Calculated properties

Crystal & Space group & System & experimental value & Method & Mean atomic volume [Å^3/atom] \\
\hline
SrAu3Ni2 & P6/mmm & - & - & vdW-DF-cx & 18.4 \\
chalcopyrite AgInSe2 & I-42d & +2.4% uniaxial strain along [001] & unstrained AgInSe2 (I-42d): volume 27.00 Å³/atom (diffraction) & GGA-PBEsol & 27.3 \\
C2As2F12N2Te4 & P21/c & at 2 GPa & - & rVV10 & 16.9 \\
VGe2 & P6222 & -2% biaxial strain in the (0001) plane & - & GGA-PBEsol & 13.8 \\